DFT results

| crystal | space group | system | lab value | method | result |
|---|---|---|---|---|---|
| Zr2Ti2CoPt | C2/m | +1% biaxial strain in the (100) plane | - | PBEsol | lattice constant a 8.642 Å; lattice constant b 5.354 Å; lattice constant c 5.326 Å; density 8.831 g/cm³; mean distance to the nearest neighbour 2.665 Å; shortest distance from Co to its first shell of neighbours 2.542 Å |
| TaWMo intermetallic | Fmm2 | biaxially strained by -1.5% in the (001) plane | - | PBE | lattice constant a 3.163 Å; lattice constant b 4.519 Å; lattice constant c 13.74 Å; density 15.58 g/cm³; mean distance to the nearest neighbour 2.739 Å; shortest distance from W to its first shell of neighbours 2.729 Å |
| NaLiMn3O6 | C2 | +1% uniaxial strain along [100] | - | PBEsol | lattice constant a 5.359 Å; lattice constant b 8.408 Å; lattice constant c 5.498 Å; density 4.170 g/cm³; mean distance to the nearest neighbour 1.953 Å; shortest distance from Mn to its first shell of neighbours 1.878 Å |
| AsClCu2 | P-6m2 | external pressure of 8 GPa | - | PBE+D3(BJ) | lattice constant a 3.987 Å; lattice constant c 14.96 Å; density 5.745 g/cm³; mean distance to the nearest neighbour 2.262 Å; shortest distance from Cu to its first shell of neighbours 2.302 Å; longest distance from Cu to its first shell of neighbours 2.495 Å |
| CdZnO2 | P3m1 | +2.25% biaxial strain in the (0001) plane | - | PBE | lattice constant a 3.507 Å; lattice constant c 5.555 Å; density 5.887 g/cm³; mean distance to the nearest neighbour 2.056 Å; shortest distance from Zn to its first shell of neighbours 1.975 Å; longest distance from Zn to its first shell of neighbours 2.092 Å |
| FeB-type SiTi | Pnma | - | a = 6.55, b = 3.64, c = 4.99 Å (published cell of synthetic SiTi, on the paper's own axes), density = 4.32 g/cm³ (orthorhombic, theoretical density) | r2SCAN | lattice constant a 6.509 Å; lattice constant b 3.634 Å; lattice constant c 4.992 Å; density 4.273 g/cm³; mean distance to the nearest neighbour 2.477 Å; shortest distance from Ti to its first shell of neighbours 2.563 Å |
| LuCr6Ga6 intermetallic | P6/mmm | - | - | PBE | lattice constant a 5.042 Å; lattice constant c 8.675 Å |
| WMoN | R3m | at 1.5 GPa | - | PBEsol | lattice constant a 2.871 Å; lattice constant c 14.89 Å; density 13.77 g/cm³; mean distance to the nearest neighbour 2.138 Å; shortest distance from Mo to its first shell of neighbours 2.138 Å; longest distance from Mo to its first shell of neighbours 2.138 Å |
| Fe2O12S3 | R-3 | biaxially strained by +1% in the (0001) plane | unstrained Fe2O12S3 (rhombohedral, R-3): density = 3.1 g/cm³ (298 K); unstrained Fe2O12S3 (R-3): a = 8.229, c = 22.177 Å (diffraction) | PBEsol | lattice constant a 8.364 Å; lattice constant c 22.18 Å; density 2.965 g/cm³; mean distance to the nearest neighbour 1.539 Å; shortest distance from O to its first shell of neighbours 1.476 Å; longest distance from O to its first shell of neighbours 1.481 Å |
| barium zirconium aluminum germanide BaZrAl4Ge4 | P2/m | biaxially strained by -0.5% in the (001) plane | - | PBE | lattice constant a 6.986 Å; lattice constant b 4.246 Å; lattice constant c 7.440 Å; density 4.718 g/cm³; mean distance to the nearest neighbour 2.632 Å; shortest distance from Ba to its first shell of neighbours 3.129 Å |
| ordered Sc0.75Al0.125In0.125N | P2/m | under uniaxial strain of +0.5% in the [010] direction | - | PBE | lattice constant a 5.521 Å; lattice constant b 3.206 Å; lattice constant c 10.47 Å; density 4.769 g/cm³; mean distance to the nearest neighbour 2.212 Å; shortest distance from In to its first shell of neighbours 2.267 Å |
| Eu3Ir4Pb4 intermetallic | I-43m | - | - | PBE+U | lattice constant a 8.317 Å |
| neodymium nickel phosphide NdNi2P4 | Fddd | - | - | PBE | lattice constant a 5.158 Å; lattice constant b 9.291 Å; lattice constant c 19.22 Å |
| ordered InP0.5As0.5 | I-42d | - | - | PBEsol | lattice constant a 5.984 Å; lattice constant c 11.96 Å; density 5.204 g/cm³; mean distance to the nearest neighbour 2.572 Å; shortest distance from P to its first shell of neighbours 2.552 Å; longest distance from P to its first shell of neighbours 2.552 Å |
| ilmenite LiNbO3 | - | external pressure of 4 GPa | LiNbO3 (R-3) at ambient pressure: a = 5.212, c = 14.356 Å (diffraction); LiNbO3 (point group 3m, R3c) at ambient pressure: density = 4.7 g/cm³ (single crystal) | PBEsol | lattice constant a 5.146 Å; lattice constant c 13.82 Å; density 4.647 g/cm³; mean distance to the nearest neighbour 1.922 Å; shortest distance from O to its first shell of neighbours 1.882 Å; longest distance from O to its first shell of neighbours 2.191 Å |
| RhPt2Pd2Au3 intermetallic | P2/m | biaxially strained by -2% in the (001) plane | - | PBE | lattice constant a 4.840 Å; lattice constant b 2.771 Å; lattice constant c 9.601 Å; density 16.98 g/cm³; mean distance to the nearest neighbour 2.766 Å; shortest distance from Au to its first shell of neighbours 2.771 Å |
| C5Nb2Si3 | R3m | - | - | PBEsol | lattice constant a 3.172 Å; lattice constant c 40.61 Å; density 4.649 g/cm³; mean distance to the nearest neighbour 1.938 Å; shortest distance from C to its first shell of neighbours 1.892 Å; longest distance from C to its first shell of neighbours 2.155 Å |
| Al2AsGaP2 | P3m1 | - | - | PBEsol | lattice constant a 3.910 Å; lattice constant c 9.586 Å; density 3.409 g/cm³; mean distance to the nearest neighbour 2.377 Å |
| Si2CGe | R3m | - | - | PBE | lattice constant a 3.433 Å; lattice constant c 17.99 Å; density 3.822 g/cm³; mean distance to the nearest neighbour 2.043 Å |
| ordered Mg0.5Cd0.5Ga2O4 | F-43m | - | - | PBEsol | lattice constant a 8.511 Å; density 5.857 g/cm³; mean distance to the nearest neighbour 2.009 Å; shortest distance from Cd to its first shell of neighbours 2.104 Å; longest distance from Cd to its first shell of neighbours 2.104 Å |
| spinel Cr2HgS4 | - | - | a = 10.273 Å (spinel, 298 K), density = 5.32 g/cm³ (spinel) | PBEsol | lattice constant a 10.17 Å; density 5.469 g/cm³; mean distance to the nearest neighbour 2.400 Å |
| cesium manganese tantalum oxide CsMn2Ta3O10 | P4/mmm | - | - | PBE+U | lattice constant a 3.940 Å; lattice constant c 15.39 Å |
| YTaO4 | Cmmm | at 7.5 GPa | YTaO4 (phase not stated) at ambient pressure: density = 7.5 g/cm³ (Nb-activated phosphor) | PBE | lattice constant a 6.870 Å; lattice constant b 7.046 Å; lattice constant c 3.211 Å; density 7.133 g/cm³; mean distance to the nearest neighbour 2.019 Å; mean distance from the Ta site to its 6 nearest neighbours 2.012 Å |
| MnZn intermetallic | Pm-3m | - | a = 3.07 Å (diffraction) | PBEsol | lattice constant a 2.940 Å; density 7.858 g/cm³; mean distance to the nearest neighbour 2.547 Å; shortest distance from Zn to its first shell of neighbours 2.547 Å; longest distance from Zn to its first shell of neighbours 2.547 Å |